compound; symmetry; case; theory; remark; result; observed
BaMgB2O5; No. 5; -; HSE12s; without LO-TO splitting; top optical phonon 1426 cm⁻¹; -
AlAgZn; No. 187; -; r²SCAN; -; volume 16.2 Å³ per atom; -
Be3Hg2ZnS6; No. 156; -; HSE; -; lowest optical phonon at the zone centre (negative if imaginary) 19.27 cm⁻¹; -
Li2PbGeS4; I-42m; -; WC; -; energy of formation -0.89 eV per atom; -
LiPbP; No. 129; -; PET-OMAD-S+D3(BJ) (machine-learned potential); -; "lowest optical phonon at the zone centre (negative if imaginary) 57.21 cm⁻¹; mean lattice thermal conductivity at 300 K 1.978 W/(m K); lattice thermal conductivity across the c axis at 300 K 2.097 W/(m K); lattice thermal conductivity along the c axis at 300 K 1.742 W/(m K); mean lattice thermal conductivity at 300 K with a single isotope of each element 1.986 W/(m K)"; -
Ga2Al3N5; No. 160; -; PET-OMAD-S (machine-learned potential); -; "lowest optical phonon at the zone centre (negative if imaginary) 93.38 cm⁻¹; mean lattice thermal conductivity at 300 K 114.2 W/(m K); lattice thermal conductivity across the c axis at 300 K 139.1 W/(m K); mean lattice thermal conductivity at 300 K with a single isotope of each element 121.3 W/(m K)"; -
Cs3TaS2Po2; Fmm2; -; revM06; -; calculated smallest direct gap 3.856 eV; -
Pd6AgAu3Sb2; No. 8; -; GGA-PBEsol; -; mean distance from the Sb site to its 12 nearest neighbours 2.854 Å; -
ScTiCu4Al2; No. 123; -; GGA-PBEsol; -; "density of states within about 0.2 eV of the Fermi level 0.297 states/eV per atom; shear modulus (Hill average) 66.85 GPa; Young's modulus (Hill average) 171.8 GPa; elastic constant C11 247.1 GPa; elastic constant C12 44.93 GPa; elastic constant C13 106.8 GPa"; -
TaNbCo4Al6; No. 139; (100) plane strained biaxially by +0.5%; r²SCAN; -; lowest optical phonon at the zone centre (negative if imaginary) 120.0 cm⁻¹; -
Mg5S4Te; No. 119; -; HISS; -; lowest optical phonon at the zone centre (negative if imaginary) 55.00 cm⁻¹; -
GaAl2P3; No. 156; (0001) plane strained biaxially by -1.2%; r²SCAN; -; "lattice constant a 3.818 Å; lattice constant c 9.520 Å; density 2.992 g/cm³; mean distance to the nearest neighbour 2.348 Å; shortest distance from Al to its first shell of neighbours 2.347 Å; longest distance from Al to its first shell of neighbours 2.369 Å"; -
CaCd2As2; No. 164; -; PET-OMAD-S (machine-learned potential); -; "shear modulus (Hill average) 29.61 GPa; Young's modulus (Hill average) 75.07 GPa; elastic constant C11 107.3 GPa; elastic constant C12 41.61 GPa; elastic constant C13 29.78 GPa; elastic constant C33 76.89 GPa"; -
SrGaH5; P21; -; AK13; -; calculated smallest direct gap 5.358 eV; -
CdGePAs; I212121; -; LDA; -; volume 23.2 Å³ per atom; -
V6AlZn; No. 200; -; WC; doubtful: it includes the strain energy of another functional's geometry; energy of formation -0.06 eV per atom; -
Sr2Cu2MgO2Se2; No. 139; -; HSE; -; energy of formation -1.82 eV per atom; -
Ce2O2Te (cerium oxytelluride); No. 164; -; MACE-MPA-0 (machine-learned potential); -; volume 21.0 Å³ per atom; Ce2O2Te (I4/mmm): volume 21.57 Å³/atom (diffraction)
Cd2C3; No. 12; -; HSE; -; calculated band gap 1.03 eV; -
SrAuZn2Ge; No. 107; in the CaAuZn2Ge lattice; GGA-PBEsol; -; resistivity at 300 K 11.1 μΩ cm; -
Nb8In; No. 69; -; GGA-PBEsol; -; lowest optical phonon at the zone centre (negative if imaginary) 82.71 cm⁻¹; -
SrGa2SiN4; No. 121; in the CaGa2SiN4 lattice; HSE; -; calculated band gap 2.81 eV; -
coesite (SiO2); C2/c; +2.4% biaxial strain in the (100) plane, other dimensions held; PET-OMAD-S (machine-learned potential); -; "energy relative to the unstrained cell 9.040 meV/atom; mean in-plane stress, positive in tension 5.091 GPa"; -
Li2CdGeSe4; No. 121; -; GGA-PBEsol; -; energy of formation -0.64 eV per atom; -
Ca2SrCl6; No. 189; -; vdW-DF2; without LO-TO splitting; top optical phonon 239 cm⁻¹; -
cubic dicalcium stannide; No. 225; [001] axis strained uniaxially by -2%; DD-RSH-CAM; -; calculated band gap 0.93 eV; unstrained Ca2Sn (Pnma): band gap 0.9 eV (298 K, from conductivity slope or optical absorption edge, not stated which)
TaNiSi; No. 216; pressurized to 15 GPa; MACE-MPA-0 (machine-learned potential); -; volume 14.1 Å³ per atom; -
In5NP4; No. 44; -; PET-MAD-S 1.6 (machine-learned potential); -; energy of formation -0.26 eV per atom; -
La2BiO2; No. 139; strained +2.25% in shear between [001] and [100]; PET-OMAD-S (machine-learned potential); -; lowest optical phonon at the zone centre (negative if imaginary) 48.40 cm⁻¹; -
BaSrWMoO8; I-4; -; HSE; -; "lattice constant a 5.539 Å; lattice constant c 12.42 Å; density 5.514 g/cm³; mean distance to the nearest neighbour 1.921 Å"; -
TiAg2; No. 191; -; optB88-vdW; doubtful: it includes the strain energy of another functional's geometry; energy relative to the P4/nmm structure 133.6 meV/atom; -
Cs2K2Cd2Te3Se; No. 5; -; r²SCAN; -; mean distance from the K site to its 8 nearest neighbours 3.317 Å; -